Calculations on cubic Pt6RuMn [#225] with DFT (PBEsol) yield a volume of 14.6 Å³/atom.
Calculations on rhombohedral GaP (gallium phosphide) [#166] (applied [11-20]–[1-100] shear of +3%) with DFT (PBEsol) yield an energy relative to the unstrained cell of 3.075 meV/atom and a shear stress of 1.625 GPa.
With rVV10, we obtain for monoclinic SnZrS2Se2 [#12] a bulk modulus of 35 GPa.
With r2SCAN+D3(BJ), we obtain for nevskite (bismuth monoselenide) (uniaxially strained by -0.75% along [1-100]) a volume of 29.9 Å³/atom. As measured, unstrained BiSe (Fm-3m) has a volume of 26.87 Å³/atom (diffraction).
Calculations on orthorhombic Al3Co3MoNb [#25] with MS-PBEl (remark: doubtful: it includes the strain energy of another functional's geometry) yield an energy of formation of -0.22 eV/atom.
With DFT (r2SCAN), we obtain for orthorhombic HgZnCdMgTe4 [#25] (uniaxially strained by -1% along [010]) a lattice constant a of 4.529 Å, a lattice constant b of 4.497 Å, a lattice constant c of 12.99 Å, a density of 5.732 g/cm³, a mean distance to the nearest neighbour of 2.759 Å and a shortest distance from Te to its first shell of neighbours of 2.680 Å.
Calculations on hexagonal Al3Ru [#194] with DFT-LDA yield a density of states within about 0.2 eV of the Fermi level of 0.264 states/eV per atom.
Calculations on monoclinic C7H6P2 [#4] with DFT-LDA (remark: doubtful) yield a hole mass (harmonic mean over directions) of 4.699 m_e.